First-principles data

According to hybrid DFT (HSE06), a free-standing 2D crystal of Zr2S3Se has an E_vac − E_VBM of 7.31 eV.

At the PET-OMAD-S (machine-learned potential) level, NbMoN2 (P-3m1) (-2% uniaxial strain along [0001]) shows an E(ε) − E(0) of 7.964 meV atom⁻¹ and a uniaxial stress (+ tensile, − compressive) of -12.34 GPa.

At the DFT (PBE) level, R8 Si (+2% equibiaxial strain in (0001)) shows a cell volume per atom of 18.7 Å^3/atom. As measured, unstrained Si (Fd-3m) has a volume of 20.02 Å³/atom (298 K, diffraction).

According to r²SCAN+D3(BJ), tetragonal Hg2ClI (I4mm) (remark: without LO-TO splitting) has an ω_max(Γ) of 245 cm^-1.

According to DFT (PBE), tetragonal Hf2SnSiO8 (I-4m2) (-2.4% uniaxial strain parallel to [110]) has a theoretical minimum vertical band gap of 3.385 eV.

At the DFT (PBE) level, Cu (Fm-3m) shows a stiffness matrix element C44 of 77.39 GPa, a Poisson's ratio (Hill) of 0.341, a longitudinal sound speed in the polycrystalline material of 4.935 km s⁻¹, an aggregate shear-wave velocity VS of 2.426 km s⁻¹ and an elastic-constant Debye temperature TD of 353.7 K. Experiment gives it a C44 of 75.7 GPa (single crystal, 298 K), a Poisson's ratio of 0.36 (commercially pure), a longitudinal speed of sound of 4660 m/s (ultrasonic), a transverse speed of sound of 2.26 km/s (mean value) and a Debye temperature of 343 K (fcc).

According to HSEsol, a free-standing 2D crystal of SnMgO2 (uniaxial ε = +3% along the shortest lattice translation) has a theoretical energy band gap of 3.24 eV.

According to DFT (PBEsol), a free-standing 2D crystal of GeBi2Se2Te2 (remark: doubtful) has an electron affinity (EA) of 5.07 eV.

At the HSEsol level, Cu2O (Pn-3m) (+2.4% biaxial strain in the (111) plane) shows a theoretical minimum vertical band gap of 1.978 eV. Experiment gives unstrained Cu2O (cuprite, Pn-3m) a band gap of 2.0 eV.

According to PET-OMat-S+D3(BJ) (machine-learned potential), orthorhombic In2Ga2P3Sb (Amm2) (Pm-type ordering) has a cell volume per atom of 24.9 Å^3/atom.

At the MACE-MPA-0 (machine-learned potential) level, orthorhombic BaPbZr2O6 (Pmm2) shows a bulk modulus K of 137 GPa.

At the DFT-LDA level, tetragonal TeMoO6 (P4/mbm) (remark: doubtful: the gap is so narrow that the bands may be inverted) shows an electron effective mass m* of 0.17 m0.